We ran the Boltzmann equation for a metal (on r2SCAN's electron-phonon coupling, with PBEsol's spin-orbit correction) on ZrTa2B6 (space group P6/mmm) (spin-orbit: if heavy) and found that its resistivity due to electron-phonon scattering at 300 K is 8.82 μΩ·cm, its phonon-limited resistivity at 300 K along the most conductive direction (r2SCAN, with any spin-orbit correction) is 7.84 μΩ·cm, its ratio of worst-direction to best-direction resistivity in r2SCAN, after any SOC correction is 1.50, its electron mean free path λ at 300 K (r2SCAN, with any SOC correction) is 11.6 nm, its electron Drude lifetime τ$_{D}$ at T = 300 K from r2SCAN, with spin–orbit correction if any is 11.6 fs and its electrical resistivity of a square nanowire 8 nm wide at 300 K (r2SCAN, with any SOC correction) is 17.4 μΩ·cm.
When tetragonal As1 Ge1 Ti1 (space group P4/nmm, tetragonal) (spin-orbit: if heavy) is calculated with phonons alone in r2SCAN, at 300 K, the resistivity due to electron-phonon scattering at 300 K is 23.89 μΩ·cm and the electron mean free path λ at 300 K (r2SCAN, with any SOC correction) is 7.4 nm.
We ran the Boltzmann equation for a metal (on r2SCAN's electron-phonon coupling, with PBEsol's spin-orbit correction) on TaWCN (space group Pmm2) (spin-orbit: if heavy) and found that its resistivity due to electron-phonon scattering at 300 K is 24.89 μΩ·cm, its phonon-limited resistivity at 300 K along the most conductive direction (r2SCAN, with any spin-orbit correction) is 21.15 μΩ·cm, its ratio of worst-direction to best-direction resistivity in r2SCAN, after any SOC correction is 1.69, its electron mean free path λ at 300 K (r2SCAN, with any SOC correction) is 38.1 nm, its electron Drude lifetime τ$_{D}$ at T = 300 K from r2SCAN, with spin–orbit correction if any is 59.1 fs and its electrical resistivity of a square nanowire 8 nm wide at 300 K (r2SCAN, with any SOC correction) is 57.8 μΩ·cm.
When ScSi (space group Pnma) (spin-orbit: if heavy) is calculated with phonons alone in r2SCAN, at 300 K, the resistivity due to electron-phonon scattering at 300 K is 18.74 μΩ·cm and the electron mean free path λ at 300 K (r2SCAN, with any SOC correction) is 9.6 nm. In experiments on ScSi (Cmcm), the resistivity is 30 μΩ cm (293 K).
When YC7 (space group C2/m) (spin-orbit: if heavy) is calculated with phonons alone in r2SCAN, at 300 K, the resistivity due to electron-phonon scattering at 300 K is 19.26 μΩ·cm and the electron mean free path λ at 300 K (r2SCAN, with any SOC correction) is 11.2 nm.
We ran phonons alone in PBEsol, with the spins held in order, at 300 K on L12 Co$_{3}$Pt and found that its resistivity due to electron-phonon scattering at 300 K is 3.48 μΩ·cm and its electron MFP for e-ph scattering ℓ$_{e}$-ph(300 K) is 44.0 nm.
When rhombohedral C1 N1 Ti2 (space group R-3m, rhombohedral) (spin-orbit: if heavy) is calculated with phonons alone in r2SCAN, at 300 K, the resistivity due to electron-phonon scattering at 300 K is 12.91 μΩ·cm and the electron mean free path λ at 300 K (r2SCAN, with any SOC correction) is 7.0 nm.
When hexagonal Co3 Fe1 Ni2 (space group P-62m, hexagonal) is calculated with phonons alone in PBEsol, with the spins held in order, at 300 K, the resistivity due to electron-phonon scattering at 300 K is 3.11 μΩ·cm and the electron MFP for e-ph scattering ℓ$_{e}$-ph(300 K) is 58.6 nm.
When cubic Co7 Cu1 Fe8 (space group Pm-3m, cubic) is calculated with phonons alone in PBEsol, with the spins held in order, at 300 K, the resistivity due to electron-phonon scattering at 300 K is 2.93 μΩ·cm and the electron MFP for e-ph scattering ℓ$_{e}$-ph(300 K) is 49.9 nm.
When orthorhombic Re1 Si6 Ti2 (space group C222, orthorhombic) (spin-orbit: if heavy) is calculated with the Boltzmann equation for a metal (on r2SCAN's electron-phonon coupling, with PBEsol's spin-orbit correction), the resistivity due to electron-phonon scattering at 300 K is 32.77 μΩ·cm, the phonon-limited resistivity at 300 K along the most conductive direction (r2SCAN, with any spin-orbit correction) is 24.32 μΩ·cm, the ratio of worst-direction to best-direction resistivity in r2SCAN, after any SOC correction is 1.93, the electron mean free path λ at 300 K (r2SCAN, with any SOC correction) is 7.7 nm, the electron Drude lifetime τ$_{D}$ at T = 300 K from r2SCAN, with spin–orbit correction if any is 14.9 fs and the electrical resistivity of a square nanowire 8 nm wide at 300 K (r2SCAN, with any SOC correction) is 38.2 μΩ·cm.
We ran phonons alone in r2SCAN, at 300 K on cubic Mg1 N8 Sc7 (space group Fm-3m, cubic) (spin-orbit: if heavy) and found that its resistivity due to electron-phonon scattering at 300 K is 19.71 μΩ·cm and its electron mean free path λ at 300 K (r2SCAN, with any SOC correction) is 16.6 nm.
When cubic Al2 O1 Ti3 (space group P4$_{1}$32, cubic) (spin-orbit: if heavy) is calculated with phonons alone in r2SCAN, at 300 K, the resistivity due to electron-phonon scattering at 300 K is 105.73 μΩ·cm and the electron mean free path λ at 300 K (r2SCAN, with any SOC correction) is 4.1 nm.
We ran the Boltzmann equation for a metal (on r2SCAN's electron-phonon coupling, with PBEsol's spin-orbit correction) on cubic Te4 Y3 (space group Pm-3m, cubic) (spin-orbit: if heavy) and found that its resistivity due to electron-phonon scattering at 300 K is 34.66 μΩ·cm, its phonon-limited resistivity at 300 K along the most conductive direction (r2SCAN, with any spin-orbit correction) is 34.66 μΩ·cm, its ratio of worst-direction to best-direction resistivity in r2SCAN, after any SOC correction is 1.00, its electron mean free path λ at 300 K (r2SCAN, with any SOC correction) is 9.9 nm, its electron Drude lifetime τ$_{D}$ at T = 300 K from r2SCAN, with spin–orbit correction if any is 13.3 fs and its electrical resistivity of a square nanowire 8 nm wide at 300 K (r2SCAN, with any SOC correction) is 52.0 μΩ·cm.
When tetragonal As1 Nb1 Si1 (space group P4/nmm, tetragonal) (spin-orbit: if heavy) is calculated with phonons alone in r2SCAN, at 300 K, the resistivity due to electron-phonon scattering at 300 K is 41.03 μΩ·cm and the electron mean free path λ at 300 K (r2SCAN, with any SOC correction) is 13.3 nm. In experiments on As1 Nb1 Si1 (P4/nmm), the resistivity is 410 μΩ cm (300 K).
We ran phonons alone in r2SCAN, at 300 K on hexagonal B4 Mg1 Ti1 (space group P6/mmm, hexagonal) (spin-orbit: if heavy) and found that its resistivity due to electron-phonon scattering at 300 K is 8.21 μΩ·cm and its electron mean free path λ at 300 K (r2SCAN, with any SOC correction) is 30.2 nm.
We ran the Boltzmann equation for a metal (on r2SCAN's electron-phonon coupling, with PBEsol's spin-orbit correction) on hexagonal As1 Sc2 Te1 (space group P6$_{3}$/mmc, hexagonal) (spin-orbit: if heavy) and found that its resistivity due to electron-phonon scattering at 300 K is 26.23 μΩ·cm, its phonon-limited resistivity at 300 K along the most conductive direction (r2SCAN, with any spin-orbit correction) is 18.42 μΩ·cm, its ratio of worst-direction to best-direction resistivity in r2SCAN, after any SOC correction is 9.41, its electron mean free path λ at 300 K (r2SCAN, with any SOC correction) is 7.6 nm, its electron Drude lifetime τ$_{D}$ at T = 300 K from r2SCAN, with spin–orbit correction if any is 17.4 fs and its electrical resistivity of a square nanowire 8 nm wide at 300 K (r2SCAN, with any SOC correction) is 29.7 μΩ·cm.
We ran phonons alone in PBEsol, with the spins held in order, at 300 K on orthorhombic Co2 Ni6 Zn1 (space group Immm, orthorhombic) and found that its resistivity due to electron-phonon scattering at 300 K is 3.08 μΩ·cm and its electron MFP for e-ph scattering ℓ$_{e}$-ph(300 K) is 47.8 nm.
When cubic N4 Th1 Y3 (space group Pm-3m, cubic) (spin-orbit: if heavy) is calculated with the Boltzmann equation for a metal (on r2SCAN's electron-phonon coupling, with PBEsol's spin-orbit correction), the resistivity due to electron-phonon scattering at 300 K is 16.41 μΩ·cm, the phonon-limited resistivity at 300 K along the most conductive direction (r2SCAN, with any spin-orbit correction) is 16.41 μΩ·cm, the ratio of worst-direction to best-direction resistivity in r2SCAN, after any SOC correction is 1.00, the electron mean free path λ at 300 K (r2SCAN, with any SOC correction) is 13.6 nm, the electron Drude lifetime τ$_{D}$ at T = 300 K from r2SCAN, with spin–orbit correction if any is 16.0 fs and the electrical resistivity of a square nanowire 8 nm wide at 300 K (r2SCAN, with any SOC correction) is 37.3 μΩ·cm.
When hexagonal Be1 Nb1 Si1 (space group P6$_{3}$/mmc, hexagonal) (spin-orbit: if heavy) is calculated with phonons alone in r2SCAN, at 300 K, the resistivity due to electron-phonon scattering at 300 K is 16.40 μΩ·cm and the electron mean free path λ at 300 K (r2SCAN, with any SOC correction) is 8.0 nm.
When tetragonal S3 Si1 Y4 (space group I4/mmm, tetragonal) (spin-orbit: if heavy) is calculated with phonons alone in r2SCAN, at 300 K, the resistivity due to electron-phonon scattering at 300 K is 19.86 μΩ·cm and the electron mean free path λ at 300 K (r2SCAN, with any SOC correction) is 9.3 nm.
We ran phonons alone in r2SCAN, at 300 K on orthorhombic Cu1 Ga2 Nb2 Zn3 (space group Fmmm, orthorhombic) (spin-orbit: if heavy) and found that its resistivity due to electron-phonon scattering at 300 K is 10.43 μΩ·cm and its electron mean free path λ at 300 K (r2SCAN, with any SOC correction) is 16.8 nm.
We ran phonons alone in r2SCAN, at 300 K on monoclinic Al3 Co1 Cu1 (space group C2/m, monoclinic) (spin-orbit: if heavy) and found that its resistivity due to electron-phonon scattering at 300 K is 7.45 μΩ·cm and its electron mean free path λ at 300 K (r2SCAN, with any SOC correction) is 24.9 nm.
When monoclinic ordered NiGe$_{0.25}$Si$_{0.75}$ (space group Pm, monoclinic) (spin-orbit: if heavy) is calculated with phonons alone in r2SCAN, at 300 K, the resistivity due to electron-phonon scattering at 300 K is 9.77 μΩ·cm and the electron mean free path λ at 300 K (r2SCAN, with any SOC correction) is 13.8 nm.
We ran the Boltzmann equation for a metal (on r2SCAN's electron-phonon coupling, with PBEsol's spin-orbit correction) on Hf2B2N (space group R-3m) (spin-orbit: if heavy) and found that its resistivity due to electron-phonon scattering at 300 K is 10.92 μΩ·cm, its phonon-limited resistivity at 300 K along the most conductive direction (r2SCAN, with any spin-orbit correction) is 10.76 μΩ·cm, its ratio of worst-direction to best-direction resistivity in r2SCAN, after any SOC correction is 1.05, its electron mean free path λ at 300 K (r2SCAN, with any SOC correction) is 11.7 nm, its electron Drude lifetime τ$_{D}$ at T = 300 K from r2SCAN, with spin–orbit correction if any is 12.0 fs and its electrical resistivity of a square nanowire 8 nm wide at 300 K (r2SCAN, with any SOC correction) is 26.2 μΩ·cm.
We ran phonons alone in PBEsol, with the spins held in order, at 300 K on Li3Mn5Ni5Ge5 (space group C2) and found that its resistivity due to electron-phonon scattering at 300 K is 16.55 μΩ·cm and its electron MFP for e-ph scattering ℓ$_{e}$-ph(300 K) is 11.1 nm.
We ran phonons alone in r2SCAN, at 300 K on ScMgB4 (space group Pmma) (spin-orbit: if heavy) and found that its resistivity due to electron-phonon scattering at 300 K is 11.43 μΩ·cm and its electron mean free path λ at 300 K (r2SCAN, with any SOC correction) is 19.6 nm.
When Li3Pt4Ge (space group Im-3m) (spin-orbit: if heavy) is calculated with the Boltzmann equation for a metal (on r2SCAN's electron-phonon coupling, with PBEsol's spin-orbit correction), the resistivity due to electron-phonon scattering at 300 K is 6.56 μΩ·cm, the phonon-limited resistivity at 300 K along the most conductive direction (r2SCAN, with any spin-orbit correction) is 6.56 μΩ·cm, the ratio of worst-direction to best-direction resistivity in r2SCAN, after any SOC correction is 1.00, the electron mean free path λ at 300 K (r2SCAN, with any SOC correction) is 34.0 nm, the electron Drude lifetime τ$_{D}$ at T = 300 K from r2SCAN, with spin–orbit correction if any is 30.3 fs and the electrical resistivity of a square nanowire 8 nm wide at 300 K (r2SCAN, with any SOC correction) is 37.2 μΩ·cm.
When orthorhombic Cu1 Rh1 Si1 (space group Pnma, orthorhombic) (spin-orbit: if heavy) is calculated with phonons alone in r2SCAN, at 300 K, the resistivity due to electron-phonon scattering at 300 K is 22.86 μΩ·cm and the electron mean free path λ (300 K) is 6.5 nm.
We ran phonons alone in PBEsol, with the spins held in order, at 300 K on cubic Co7 Fe1 (space group Fm-3m, cubic) and found that its resistivity due to electron-phonon scattering at 300 K is 2.46 μΩ·cm and its electron MFP for e-ph scattering ℓ$_{e}$-ph(300 K) is 57.9 nm.
We ran phonons alone in PBEsol, with the spins held in order, at 300 K on tetragonal Co4 Mn1 Y1 (space group I-4m2, tetragonal) (remark: relaxed again into space group F-43m) and found that its resistivity due to electron-phonon scattering at 300 K is 20.85 μΩ·cm and its electron MFP for e-ph scattering ℓ$_{e}$-ph(300 K) is 17.5 nm.
We ran the Boltzmann equation for a metal (on r2SCAN's electron-phonon coupling, with PBEsol's spin-orbit correction) on cubic Au7 Li1 (space group Fm-3m, cubic) (spin-orbit: if heavy) and found that its resistivity due to electron-phonon scattering at 300 K is 7.19 μΩ·cm, its phonon-limited resistivity at 300 K along the most conductive direction (r2SCAN, with any spin-orbit correction) is 7.19 μΩ·cm, its ratio of worst-direction to best-direction resistivity in r2SCAN, after any SOC correction is 1.00, its electron mean free path λ at 300 K (r2SCAN, with any SOC correction) is 15.8 nm and its electron Drude lifetime τ$_{D}$ at T = 300 K from r2SCAN, with spin–orbit correction if any is 13.7 fs.
When cubic Co6 Fe1 Ni1 (space group Fm-3m, cubic) is calculated with phonons alone in PBEsol, with the spins held in order, at 300 K, the resistivity due to electron-phonon scattering at 300 K is 2.59 μΩ·cm and the electron MFP for e-ph scattering ℓ$_{e}$-ph(300 K) is 57.1 nm.